Computed values

Experimentally, unstrained MnAl (τ, P4/mmm) has an ordered moment of 1.94 μB (for Mn). Within r2SCAN, manganese aluminum [P4/mmm, No. 123] (uniaxial [001] strain of -0.75%) is found to have a DOS within ~0.2 eV of EF of 0.519 states/eV per atom, an avg. Fermi velocity vF of 5.121 10⁵ m/s, a spin polarization P close to the Fermi level of -46.57 %, a largest local magnetic moment (spin contribution) of 2.783 μ_B, a strain-induced change in total energy of 0.119 meV atom⁻¹ and a longitudinal stress in uniaxial tension (+) or compression (−) of -0.589 GPa.
Within HSE12s, Ti2S3Te [P3m1, No. 156] (at 2 GPa) is found to have a DOS within ~0.2 eV of EF of 0.240 states/eV per atom.
Within LDA, Ir4ZnGa3 [R-3m] is found to have a DOS within ~0.2 eV of EF of 0.171 states/eV per atom.
the Co-Pt-Pb compound CoPtPb8 [C222, No. 21] was studied in N12, where its DOS within ~0.2 eV of EF equals 0.610 states/eV per atom.
the Ti-Mo-Cu compound Ti3MoCu3 [R3m, No. 160] (at 1.5 GPa) was studied in PBEsol, where its DOS within ~0.2 eV of EF equals 0.976 states/eV per atom.
UCo2Ni2Sn [Imm2] (+1.2% biaxial strain in the (100) plane) was studied in r2SCAN (remark: doubtful: the average over energy may be far from the value at the Fermi level itself, and can even change the other way), where its DOS within ~0.2 eV of EF equals 1.100 states/eV per atom.
the Ti-W-Mn compound TiWMn4 [F-43m, No. 216] was studied in MS2, where its DOS within ~0.2 eV of EF equals 1.220 states/eV per atom.
CaPt2ZnSi (calcium platinum zinc silicide) [P4/nmm, No. 129] was studied in r2SCAN, where its DOS within ~0.2 eV of EF equals 0.416 states/eV per atom, its C11 equals 152.1 GPa, its C12 equals 72.06 GPa, its C13 equals 122.2 GPa, its C33 equals 177.8 GPa and its C44 equals 42.46 GPa.
YSc2As3 (yttrium scandium arsenide) [I4/mmm, No. 139] (fixed YSc2Sb3 cell) was studied in HSE06, where its DOS within ~0.2 eV of EF equals 0.045 states/eV per atom.
Within LDA, GeBiTe3 [P21/m, No. 11] is found to have a DOS within ~0.2 eV of EF of 0.527 states/eV per atom.
Within r2SCAN+SOC, CrRu [Pm-3m] is found to have a DOS within ~0.2 eV of EF of 1.338 states/eV per atom, a largest local magnetic moment (spin contribution) of 2.606 μ_B and a maximum absolute m_orb over all atomic sites of 0.058 μ_B.
the Rh-Co-Ni compound RhCo3Ni2 [Amm2, No. 38] ((001) biaxial strain, ε = -2.4%) was studied in PBEsol, where its DOS within ~0.2 eV of EF equals 0.935 states/eV per atom, its spin polarization P close to the Fermi level equals -52.93 %, its largest local magnetic moment (spin contribution) equals 1.756 μ_B, its strain-induced change in total energy equals 17.91 meV atom⁻¹ and its mean in-plane normal stress in the tension-positive convention equals -10.95 GPa.
YNi2B2 (yttrium nickel boride) [Fddd, No. 70] (under uniaxial strain of +2% in the [001] direction, other dimensions fixed) was studied in HSE06, where its DOS within ~0.2 eV of EF equals 0.375 states/eV per atom, its strain-induced change in total energy equals 3.666 meV atom⁻¹ and its longitudinal stress in uniaxial tension (+) or compression (−) equals 4.666 GPa.
Within PBEsol, the Eu-Fe compound EuFe5 [P6/mmm, No. 191] (remark: doubtful: the average over energy may be far from the value at the Fermi level itself, and can even change the other way) is found to have a DOS within ~0.2 eV of EF of 2.639 states/eV per atom.
Within rev-vdW-DF2, the Pt-Al-In compound PtAlIn [P4/nmm, No. 129] (under uniaxial strain of +2.25% in the [100] direction, other dimensions fixed) is found to have a DOS within ~0.2 eV of EF of 0.400 states/eV per atom, a strain-induced change in total energy of 4.862 meV atom⁻¹ and a longitudinal stress in uniaxial tension (+) or compression (−) of 3.351 GPa.
Fe2CoAlC (iron cobalt aluminum carbide) [P4/mmm, No. 123] (at 1.5 GPa) was studied in OFR2, where its DOS within ~0.2 eV of EF equals 0.736 states/eV per atom, its spin polarization P close to the Fermi level equals -45.64 % and its largest local magnetic moment (spin contribution) equals 1.031 μ_B.
Within r2SCAN+D3(BJ), InGaSe3 [R3m] is found to have a DOS within ~0.2 eV of EF of 0.171 states/eV per atom.
Within PBEsol, CoIn3Sb3 (cobalt indium antimonide) [Fmm2, No. 42] is found to have a DOS within ~0.2 eV of EF of 0.608 states/eV per atom, a spin polarization P close to the Fermi level of -1.63 % and a largest local magnetic moment (spin contribution) of 0.682 μ_B.
the Mn-Fe-Co-Pt compound MnFe2Co4Pt2 [P3m1, No. 156] was studied in rev-vdW-DF2, where its DOS within ~0.2 eV of EF equals 1.361 states/eV per atom, its spin polarization P close to the Fermi level equals -36.02 % and its largest local magnetic moment (spin contribution) equals 2.645 μ_B.
Within r2SCAN+SOC, Hf3Zr3GeSi2 [P-62m] (remark: doubtful) is found to have a DOS within ~0.2 eV of EF of 0.488 states/eV per atom.
Within r2SCAN, Hf5Al2N3 [R-3m] (+0.5% uniaxial strain along [11-20]) is found to have a DOS within ~0.2 eV of EF of 0.316 states/eV per atom, a strain-induced change in total energy of 0.348 meV atom⁻¹ and a longitudinal stress in uniaxial tension (+) or compression (−) of 1.550 GPa.
the Mn-Fe-Ni compound Mn3Fe2Ni2 [Imm2, No. 44] (at 15 GPa) was studied in HISS, where its DOS within ~0.2 eV of EF equals 0.254 states/eV per atom, its spin polarization P close to the Fermi level equals -13.15 % and its largest local magnetic moment (spin contribution) equals 3.664 μ_B.
Within PBEsol, the Ti-V compound Ti5V [Amm2, No. 38] is found to have a DOS within ~0.2 eV of EF of 1.266 states/eV per atom.
the Fe-Ir compound FeIr3 [P63/mmc, No. 194] (fixed WIr3 cell) was studied in HISS, where its DOS within ~0.2 eV of EF equals 0.518 states/eV per atom, its spin polarization P close to the Fermi level equals -4.76 % and its largest local magnetic moment (spin contribution) equals 3.712 μ_B.
Within PBEsol, PtAu2Fe4 [Cmmm] is found to have a DOS within ~0.2 eV of EF of 0.844 states/eV per atom, a spin polarization P close to the Fermi level of -58.87 % and a largest local magnetic moment (spin contribution) of 2.647 μ_B.
Experimentally, Cu2MnSnS4 (I-42m) has an ordered moment of 4.28 μB (for Mn, at 2 K, by neutron diffraction, on a single crystal). stannite copper manganese tin sulfide (uniaxial [001] strain of -0.5%) was studied in PBEsol, where its DOS within ~0.2 eV of EF equals 0.157 states/eV per atom, its spin polarization P close to the Fermi level equals 26.52 %, its largest local magnetic moment (spin contribution) equals 3.985 μ_B, its strain-induced change in total energy equals 0.081 meV atom⁻¹ and its longitudinal stress in uniaxial tension (+) or compression (−) equals -0.221 GPa.
Bi2MnAlO6 (bismuth manganese aluminum oxide) [P4/mmm, No. 123] was studied in vdW-DF2, where its DOS within ~0.2 eV of EF equals 0.255 states/eV per atom, its spin polarization P close to the Fermi level equals 44.98 % and its largest local magnetic moment (spin contribution) equals 3.312 μ_B.
When Ni (Fm-3m) is measured, the ordered moment is 0.6 μB (for Ni, reduced to saturation at 0 K). Within PBEsol+SOC, Ni [Im-3m] is found to have a DOS within ~0.2 eV of EF of 1.849 states/eV per atom, a largest local magnetic moment (spin contribution) of 0.506 μ_B and a maximum absolute m_orb over all atomic sites of 0.037 μ_B.
Within PBEsol+SOC, K2TaBr6 (potassium tantalum bromide) [Fm-3m, No. 225] (uniaxial [110] strain of +2.4%) is found to have a DOS within ~0.2 eV of EF of 0.833 states/eV per atom.
CrHf4CN4 [I4mm, No. 107] was studied in MS0, where its DOS within ~0.2 eV of EF equals 0.248 states/eV per atom, its spin polarization P close to the Fermi level equals 2.57 % and its largest local magnetic moment (spin contribution) equals 2.756 μ_B.
Within PBEsol, Ti2S (titanium sulfide) [P63/mmc, No. 194] (fixed Hf2S cell) is found to have a DOS within ~0.2 eV of EF of 0.947 states/eV per atom.
Ni3AuO (nickel gold oxide) [Pm-3m, No. 221] was studied in r2SCAN+rVV10, where its DOS within ~0.2 eV of EF equals 1.087 states/eV per atom.